{"compound": "high quartz (SiO2)", "system": "+2% (0001) biaxial strain", "measured": "unstrained SiO2 (P42/mnm): optical gap = 8.75 eV (single crystal, 290 K, optical absorption threshold)", "method": "HSE06@PBE", "calculated E_g^dir [eV]": 7.684}
{"compound": "CaH12O6Cl2", "space_group": "P321", "measured": "formation enthalpy = -623.15 kcal/mol (single crystal, 298 K)", "method": "SevenNet-l3i5 (machine-learned potential)", "ΔE_f [eV atom⁻¹]": -1.2}
{"compound": "B6N5As", "space_group": "Cm", "system": "at 4 GPa", "method": "DFT (PBEsol)", "volume [Å^3/atom]": 7}
{"compound": "Co2ZnO3", "space_group": "C2/m", "system": "ferromagnetic", "method": "DFT (PBE)", "magnetic moment per atom [μ_B/atom]": 1.0}
{"compound": "GeSb2SeTe3", "system": "nanosheet, +3.6% in-plane uniaxial strain perpendicular to the shortest lattice vector, other dimensions fixed", "method": "PBE0@PBE", "remark": "doubtful", "valence band maximum below the vacuum level [eV]": 6.3}
{"compound": "ordered CsBa1.5Sr1.5", "space_group": "R3m", "method": "DFT (PBE)", "cell parameter a [Å]": 7.235, "c [Å]": 35.48, "mass density [g cm⁻³]": 2.913, "average nearest-neighbor distance [Å]": 4.412}
{"compound": "MoSe2", "system": "sheet", "method": "DFT (PBE)", "average two-dimensional elastic modulus E_2D [N/m]": 103.9}
{"compound": "CaSn3O4", "system": "nanosheet", "method": "HSE06@PBE", "calculated E_g [eV]": 2.7}
{"compound": "Ba3Ti2SnO9", "space_group": "P4/mmm", "method": "MACE-MPA-0 (machine-learned potential)", "lowest Γ-point phonon frequency excluding acoustic modes (imaginary reported as negative) [cm^-1]": -259.5}
{"compound": "Ga3PAs2", "space_group": "I-4m2", "system": "on the lattice of Al3PAs2", "method": "WC", "calculated E_g [eV]": 0.5}
{"compound": "rock-salt TiN", "system": "ε = +3% along [001], all other strain components zero", "method": "DFT (LDA)", "density of states within about 0.2 eV of the Fermi energy [states/eV per atom]": 0.408, "mean magnitude of the group velocity on the Fermi surface [10⁵ m/s]": 7.216, "energy difference ΔE with respect to the unstrained lattice [meV per atom]": 16.58, "uniaxial stress σ (positive in tension) [GPa]": 17.92}
{"compound": "ordered Cd0.8Hg0.2Te", "space_group": "I-4", "system": "+1% (001) biaxial strain", "method": "PET-OMAD-S+D3(BJ) (machine-learned potential)", "energy difference ΔE with respect to the unstrained lattice [meV per atom]": 0.668, "mean in-plane stress σ_∥ (positive = tensile) [GPa]": 0.324}
{"compound": "MgSn5O6", "space_group": "Cm", "method": "MACE-MPA-0+D3(BJ) (machine-learned potential)", "volume [Å^3/atom]": 18}
{"compound": "BiVS4", "space_group": "P2/m", "system": "-1.5% uniaxial strain parallel to [010]", "method": "PBE+D3(BJ)", "energy difference ΔE with respect to the unstrained lattice [meV per atom]": 1.585, "uniaxial stress σ (positive in tension) [GPa]": -1.562}
{"compound": "Nowotny–Juza LiZnN", "measured": "band gap = 1.98 eV (photoacoustic spectroscopy)", "method": "DFT (PBEsol)", "calculated E_g [eV]": 0.5}
{"compound": "Sb2Ge3O9", "system": "nanosheet, uniaxial strain of +0.5% in the sheet plane, transverse to the shortest primitive vector", "method": "DFT (LDA)", "effective mass of electrons [m₀]": 5.55}
{"compound": "Sn2AsF", "space_group": "Pmn21", "method": "DFT (LDA)", "remark": "doubtful: the gap is so narrow that the bands may be inverted", "m_h* (harmonic average over directions) [m₀]": 0.503}
{"compound": "CdC6", "space_group": "P6/mmm", "method": "DFT (PBE)", "remark": "doubtful", "mass density [g cm⁻³]": 2.320, "c [Å]": 8.356, "average distance from the Cd site to its 18 nearest neighbors [Å]": 4.367}
{"compound": "Mg3MnO4", "space_group": "Pm-3m", "system": "-2% (001) biaxial strain", "method": "DFT (PBEsol)", "maximum local spin moment [μB]": 4.221, "mean in-plane stress σ_∥ (positive = tensile) [GPa]": -6.628}
{"compound": "ZnIn2S4", "space_group": "Fd-3m", "system": "+0.8% uniaxial strain parallel to [111]", "method": "DFT (LDA)", "energy difference ΔE with respect to the unstrained lattice [meV per atom]": 0.428, "uniaxial stress σ (positive in tension) [GPa]": 0.916}
{"compound": "InAl2As2Sb", "space_group": "Imm2", "method": "DFT (LDA)", "remark": "doubtful", "m_h* (harmonic average over directions) [m₀]": 0.405}
{"compound": "Ga3P2As", "space_group": "P3m1", "system": "pressurized to 8 GPa", "method": "HSE06@PBE", "calculated E_g [eV]": 1.8}
{"compound": "La7Ni3", "space_group": "P63mc", "measured": "band gap = 0 eV (a metal, no gap)", "method": "optB88-vdW", "calculated E_g [eV]": 0.0}
{"compound": "SrPbTi2O6", "space_group": "I4mm", "measured": "Pb0.5Sr0.5TiO3 (alloy): optical gap = 3.55 eV (film)", "method": "PBEsol0", "calculated E_g [eV]": 4.0}
{"compound": "ordered Sn0.25Ge0.75", "space_group": "R3m", "system": "+0.5% (0001) biaxial strain", "method": "GFN1-xTB (tight binding)", "volume [Å^3/atom]": 26}
{"compound": "hexagonal BaVSe3", "space_group": "P63/mmc", "system": "-1% biaxial strain in the (0001) plane", "method": "DFT (PBEsol)", "calculated E_g [eV]": 0.0}
{"compound": "Ti3Pd4NiSi8", "space_group": "Pm", "system": "-1.5% uniaxial strain parallel to [100]", "method": "PET-OMat-S (machine-learned potential)", "volume [Å^3/atom]": 15}
{"compound": "W2MoO9", "space_group": "Cmmm", "system": "(001) biaxial strain, ε_∥ = +1%, ε_⊥ = 0", "method": "DFT (PBEsol)", "calculated E_g^dir [eV]": 0.926}
{"compound": "NaLi2F3", "space_group": "P-3m1", "method": "PBE+D4", "remark": "doubtful: it includes the strain energy of another functional's geometry", "energy relative to the P2/m ordering [meV per atom]": -21.45}
{"compound": "post-perovskite MgGeO3", "space_group": "Cmcm", "measured": "MgGeO3 (Pbca): optical gap = 5.68 eV (polycrystal, 295 K, diffuse reflectance)", "method": "HSE06@PBE", "calculated E_g^dir [eV]": 4.539}
{"compound": "BaMg2P2", "space_group": "P-3m1", "system": "(10-10) biaxial strain, ε_∥ = +2.4%, ε_⊥ = 0", "method": "HSE06@PBE", "calculated E_g [eV]": 1.7}
{"compound": "In2SbI", "space_group": "P-6m2", "method": "rev-vdW-DF2", "density of states within about 0.2 eV of the Fermi energy [states/eV per atom]": 0.388}